Within r2SCAN, Ir2Np in #227 is found to have a magnetization M of 1.19 μ_B/atom. Within r²SCAN+rVV10, CuFeBa2O4 in #12 (at 4.5 GPa) is found to have a magnetization M of 0.00 μ_B/atom. Within r2SCAN, Rh2Fe3 in #123 is found to have a magnetization M of 2.33 μ_B/atom. Experiment gives Fe0.6Rh0.4 (alloy) a saturation moment per atom of 2.26 μB (0 K). NiCo3 in #194 (-2.4% uniaxial strain along [1-100]) was studied in optB88-vdW, where its magnetization M equals 1.34 μ_B/atom. Within HSE06, Fe2MnSi in #225 (+2% biaxial strain in the (001) plane, other dimensions held) is found to have a magnetization M of 1.95 μ_B/atom. When unstrained Fe2MnSi (Fm-3m) is measured, the saturation moment per atom is 0.525 μB (magnetization). Within MS0, Al2Ir2FeMnTi2 in #115 is found to have a magnetization M of 0.12 μ_B/atom. RhK2CsO2 in #139 (+3% biaxial strain in the (001) plane) was studied in r2SCAN, where its magnetization M equals 0.33 μ_B/atom. Within r2SCAN, Mn3MgSeSTe2 in #8 is found to have a magnetization M of 1.88 μ_B/atom. Within r2SCAN, PtFe8Mn in #65 is found to have a magnetization M of 2.51 μ_B/atom. Within PBEsol, GaMnNb in #107 (remark: doubtful) is found to have a magnetization M of 0.07 μ_B/atom. Co2SbO6 in #162 was studied in LDA, where its magnetization M equals 0.11 μ_B/atom. AlMn2B2 MAB phase (+2.4% biaxial strain in the (100) plane, other dimensions held) was studied in r2SCAN, where its magnetization M equals 0.20 μ_B/atom. Within vdW-DF-cx, MoWRh2Co4 in Amm2 is found to have a magnetization M of 0.15 μ_B/atom. Within r2SCAN, Fe3Si2 in #166 (-0.75% biaxial strain in the (0001) plane) is found to have a magnetization M of 1.23 μ_B/atom. CoNiAl6 in R3m was studied in r2SCAN, where its magnetization M equals 0.23 μ_B/atom. Within OFR2, Ir3Mn in #221 is found to have a magnetization M of 0.54 μ_B/atom.